First-principles data

When Ba4Zn4Ge19 (I-43m, cubic) is calculated with HSE06, the computed band gap E_g is 0.6 eV.
When LiBa2Mg2Al5N8 (P4_2/m, tetragonal) is calculated with HSE06, the computed band gap E_g is 3.2 eV.
When ordered Ta0.5Nb0.5Al (I4/mmm, tetragonal) is calculated with r²SCAN, the computed band gap E_g is 0.0 eV.
We ran HSE06 on IrGe (Pnma, orthorhombic) and found that its computed band gap E_g is 0.0 eV. As measured, it has a band gap of 0 eV (a metal, no gap).
When Ba2La12PdTe13 (R-3, rhombohedral) is calculated with HSE06, the computed band gap E_g is 0.0 eV.
When CdAlBS4 (I-4, tetragonal) is calculated with GW (G0W0@r2SCAN), the computed band gap E_g is 4.1 eV.
We ran HSE06 on SrZnPF (P4/nmm, tetragonal) and found that its computed band gap E_g is 1.7 eV.
When Li2ZnSnSe2S2 (Pc, monoclinic) is calculated with HSE06, the computed band gap E_g is 3.0 eV.
When GdAg12Cd5GaSn5Te12Se12 (P1, triclinic) is calculated with r2SCAN+rVV10, the computed band gap E_g is 0.1 eV.
We ran r²SCAN on Sc6Hf4C8Te (P2/m) and found that its computed band gap E_g is 0.0 eV.
We ran HSE06 on Cs4Ge11Si12 (Pm-3n) and found that its computed band gap E_g is 0.0 eV.
We ran r2SCAN+rVV10 on γ-In2Se3 and found that its computed band gap E_g is 1.5 eV. Experiment gives it a band gap of 1.81 eV (γ).
We ran r²SCAN on Li6SrMg4Si2Te2Se2 (R-3m, rhombohedral) and found that its computed band gap E_g is 0.9 eV.
When TlAgMgHgSe4 (I-4) is calculated with HSE06, the computed band gap E_g is 0.6 eV.
We ran B3LYP on Ca26ZrC27Se9 (P-6m2, hexagonal) and found that its computed band gap E_g is 1.6 eV.
When Ba2CdSeO6 (Fm-3m, cubic) is calculated with HSE06, the computed band gap E_g is 1.6 eV.
We ran HSE06 on KBa2HfTaO7 (P4/mmm, tetragonal) and found that its computed band gap E_g is 2.3 eV.
We ran G0W0 with spin-orbit coupling on Ca3Ga3SbSi2O14 (P321, trigonal) and found that its computed band gap E_g is 6.6 eV.
When Ti4Hg2TlC3 (R3m, rhombohedral) is calculated with r²SCAN, the computed band gap E_g is 0.0 eV.
We ran B3LYP on Ca15Sn17O48 (R3) and found that its computed band gap E_g is 3.1 eV.
When Rb2GeW3O12 (P4_332, cubic) is calculated with HSE06, the computed band gap E_g is 4.6 eV.
We ran HSE06 on LiBiCuSbS4 (Pmn2_1, orthorhombic) and found that its computed band gap E_g is 1.6 eV.
We ran r2SCAN+U+rVV10 on MgCo2Al6O12 (I4_1/amd, tetragonal) and found that its computed band gap E_g is 4.2 eV.
When Lu3AlC3 (Pnma, orthorhombic) is calculated with r2SCANh, the computed band gap E_g is 0.6 eV.